Computed values

PBEsol predicts that tetragonal MnSn₂ [I4/mcm, no. 140] (biaxial ε∥ = -2.25%, (100) plane) has a near-Fermi-level density of states (DOS, window half-width ≈ 0.2 eV) of 0.553 states/eV per atom, a DOS spin polarization near EF of -33.36 %, a maximum atom-resolved spin moment of 2.075 Bohr magnetons and a mean in-plane stress σ∥ (positive = tensile) of -5.745 GPa. In experiments on unstrained MnSn2 (CuAl2 (C16) type, I4/mcm), the ordered moment is 2.36 μB (for Mn, 77 K, neutron diffraction).
PBE+D3 gives orthorhombic P₂Sr₂Zn [Ibam, no. 72] a calculated band gap of 0.75 eV.
AM05 gives Pt [Fm-3m] an incompressibility of 293 GPa. In the lab, Pt (Fm-3m) shows a bulk modulus of 278.3 GPa (fcc).
SevenNet-l3i5 (machine-learned potential) predicts that brownmillerite Sr2In2O5 [Ima2] (-1% uniaxial strain along [001]) has a mean atomic volume of 16.1 Å³ per atom. Measurements on unstrained Sr2In2O5 (Ima2) find a volume of 15.46 Å³/atom (diffraction).
PBE gives Cd2ZnS2Se [Imm2] (-2.4% biaxial strain in the (010) plane, other dimensions held) a lowest q = 0 optical phonon frequency ν_opt (minus sign if imaginary) of 43.77 cm⁻¹.
SevenNet-l3i5 (machine-learned potential) gives orthorhombic CrTaTe₄ [Cmmm, no. 65] a mean atomic volume of 28.8 Å³ per atom.
PBEsol predicts that monoclinic BiGa₅Sb₄ [Cm, no. 8] has a mean bond length between the Ga site and its 4 nearest neighbours of 2.667 angstrom.
TPSS predicts that B2 AgMg [Pm3̄m, no. 221] (biaxial ε∥ = +1.5%, (001) plane) has a near-Fermi-level density of states (DOS, window half-width ≈ 0.2 eV) of 0.279 states/eV per atom, an average Fermi velocity of 12.59 10⁵ m/s, an E_strained − E_unstrained of 1.295 meV atom⁻¹ and a mean in-plane stress σ∥ (positive = tensile) of 1.036 GPa.